HfTaC2 [R-3m]
functional: Eliashberg theory (on r2SCAN's linear response, with PBEsol's spin-orbit correction)
Sommerfeld coefficient γ in r2SCAN, with any correction for spin-orbit coupling: 4.01 mJ/(mol K²)
superconducting temperature by anisotropic Eliashberg theory in r2SCAN, with any correction for spin-orbit coupling: 4.2 K
electron-phonon coupling λ: 0.59
superconducting temperature by isotropic Eliashberg theory: 4.0 K
spread of the superconducting gap over the Fermi surface in r2SCAN, with any correction for spin-orbit coupling: 29 %
London penetration depth without defects in r2SCAN, with any correction for spin-orbit coupling: 39 nm

MgIn2SnAs4 [I-42m, no. 121]
functional: Boltzmann equation in r2SCAN+rVV10
share of the lattice thermal conductivity that is tunnelling between modes at 300 K by the Boltzmann equation in r2SCAN: 0.67 %
ratio of the best direction's lattice thermal conductivity to the worst's at 300 K by the Boltzmann equation in r2SCAN: 1.01
lattice thermal conductivity in its worst direction at 300 K by the Boltzmann equation in r2SCAN: 12.52 W/(m K)
mean width of the phonons, as a share of their frequency, at 300 K by the Boltzmann equation in r2SCAN: 0.86 %
mean lattice thermal conductivity at 300 K by the Boltzmann equation in r2SCAN: 12.61 W/(m K)

dolomite-type MnSn(BO3)2
functional: r2SCAN+U
volume: 10.1 Å³/atom
experiment: volume 10.15 Å³/atom (diffraction)

AlSiCN [P3m1]
functional: HSE06 with spin-orbit coupling
share of Rashba's pattern in the valence edge's spins in HSE06: 0.00 %

hexagonal perovskite barium nickelate
functional: r2SCAN's bands fitted to HSE06's (with spin-orbit coupling)
band gap of the bands used, in HSE06 with spin-orbit coupling: 3.20 eV

Hf2ZrZnN [Cmcm, no. 63]
functional: r2SCAN meta-GGA
density: 10.59 g/cm³
energy above competing phases: 3 meV/atom
cohesive energy: 5.92 eV/atom
states at Fermi level: 0.68 per eV per atom

forsterite (magnesium orthosilicate)
functional: r2SCANh
volume: 10.2 Å³/atom
experiment: volume 10.36 Å³/atom (295 K, diffraction)

ZnRuO4 [P2/c, no. 13]
functional: HSE06 hybrid DFT
calculated band gap: 1.18 eV

rubidium aluminate (RbAlO2) [Fd-3m, no. 227]
functional: r2SCAN+rVV10
net magnetic moment: 0.00 μB/atom

wurtsalt ZnZrN2 [P3m1, no. 156]
functional: G0W0 with spin-orbit coupling
calculated band gap: 3.14 eV

Ti2SnO6 [P-31m, no. 162], gap: G0W0, wavelength: 800, thickness: 500
functional: r2SCAN+rVV10 with independent particles and G0W0's gap, at 800 nm
refractive index at 800 nm, if that lies below the direct gap: 2.29
birefringence at 800 nm, if that lies below the direct gap: 0.145

Cs2SnSe3 [C2/m]
functional: Boltzmann equation in r2SCAN+rVV10
share of the lattice thermal conductivity that is tunnelling between modes at 300 K by the Boltzmann equation in r2SCAN: 30.40 %
ratio of the best direction's lattice thermal conductivity to the worst's at 300 K by the Boltzmann equation in r2SCAN: 2.13
lattice thermal conductivity in its worst direction at 300 K by the Boltzmann equation in r2SCAN: 0.22 W/(m K)
mean width of the phonons, as a share of their frequency, at 300 K by the Boltzmann equation in r2SCAN: 6.74 %
mean lattice thermal conductivity at 300 K by the Boltzmann equation in r2SCAN: 0.36 W/(m K)

Mn3Si2Se6 [P-31c, no. 163]
functional: r2SCAN+DMFT at 600 K with no U on the anions
photon energy at which an insulator's absorption reaches 5 per μm by DMFT: 2.6 eV
solar absorptance of an insulator's 200 nm film by DMFT: 18 %
absorption coefficient at 633 nm by DMFT: 0.0 per μm
reflectance at 633 nm by DMFT: 22 %
gap of the paramagnet in DMFT's optics: 2.1 eV

Sr3AsP2 [P-62m, no. 189]
functional: r2SCAN meta-GGA
electron-phonon coupling λ with 0.05 holes per atom in r2SCAN: 0.201
logarithmic mean energy of the phonons that couple with 0.05 holes per atom in r2SCAN: 13.9 meV
superconducting temperature by anisotropic theory with 0.05 holes per atom in r2SCAN: 0.0 K
superconducting temperature with 0.05 holes per atom in r2SCAN: 0.0 K

MgFeTi(PO4)3 [R3c, no. 161]
functional: r2SCAN+U
bulk modulus: 138 GPa

ScInTe3 [C2/m, no. 12]
functional: HSEsol
net magnetic moment: 0.00 μB/atom

CuGaGeS4 [I-4, no. 82]
functional: r2SCAN+rVV10 with the gap of HSE06, with independent particles
film's extinction coefficient k at 365 nm: 0.82
film's refractive index n at 365 nm: 3.28

Zr2Fe3Ge [P63/mmc]
functional: r2SCAN meta-GGA
mean ε2 of the transitions between bands from 800 to 2500 nm: 41.2
mean absorption of a small sphere in water from 700 to 1350 nm: 3.6 μm² per μm³
mean absorption of a small sphere in water from 400 to 700 nm: 13.3 μm² per μm³

La3GaO6 [Cmc21, no. 36]
functional: DD-RSH-CAM with spin-orbit coupling
calculated excess of the least direct gap over the band gap by DD-RSH-CAM: 0.14 eV

Y4Ni3Ir [Pmm2, no. 25]
functional: r2SCAN meta-GGA
bulk modulus: 88 GPa

CaCu4P2 [R-3m, no. 166]
functional: r2SCAN meta-GGA
bulk modulus: 101 GPa

Mn3CoSi [P213, no. 198], double counting: fixed, bands: r2scan, kelvin: 600
functional: r2SCAN+DMFT at 600 K with a fixed double counting, paramagnetic, with an assumed rate for phonons
paramagnet's resistivity at 600 K by DMFT: 113 μΩ cm
paramagnet's Seebeck coefficient at 600 K by DMFT: 0.0 μV/K

NaPrTe2 [Fd-3m]
functional: r2SCAN+rVV10
shear modulus: 20 GPa
Young's modulus: 50 GPa

GdBiTe3 [R3m, no. 160]
functional: r2SCAN meta-GGA
net magnetic moment: 0.00 μB/atom

Bi2SeS2 [Pnma, no. 62]
functional: HSE06+D3
formation energy: -0.42 eV/atom

AgIn5Se8 [P-42m, no. 111]
functional: rev-vdW-DF2
net magnetic moment: 0.00 μB/atom

PrCo12B6 [R-3m]
functional: r2SCAN+DMFT at 600 K with a fixed double counting
remark: with mostly assumed scattering
paramagnet's electronic thermal conductivity at 600 K by DMFT: 21.2 W/(m K)

Hg3Pb4 [I4/mmm]
functional: r2SCAN meta-GGA
volume: 28.1 Å³/atom

CrB-type ThRu
functional: r2SCAN meta-GGA
shear modulus: 32 GPa
Young's modulus: 89 GPa

face-centered cubic praseodymium (1 1 1) surface
functional: r2SCAN+rVV10
surface energy: 0.97 J/m2

La2SnSe [I41/amd, no. 141]
functional: r2SCAN meta-GGA
remark: without scattering by electrons; metallic, and in good metals electrons carry most of the heat; the lattice part leaves out scattering by electrons, so may be too high
lattice thermal conductivity along a at 300 K by the Boltzmann equation in r2SCAN: 10.72 W/(m K)
lattice thermal conductivity along b at 300 K by the Boltzmann equation in r2SCAN: 10.72 W/(m K)
lattice thermal conductivity along c at 300 K by the Boltzmann equation in r2SCAN: 8.33 W/(m K)
mean lattice thermal conductivity with one isotope of each element at 300 K by the Boltzmann equation in r2SCAN: 10.15 W/(m K)
lattice thermal conductivity in its best direction at 300 K by the Boltzmann equation in r2SCAN: 10.72 W/(m K)

SrCa2Ga4 [Immm, no. 71]
functional: r2SCAN meta-GGA
shear modulus: 29 GPa
Young's modulus: 71 GPa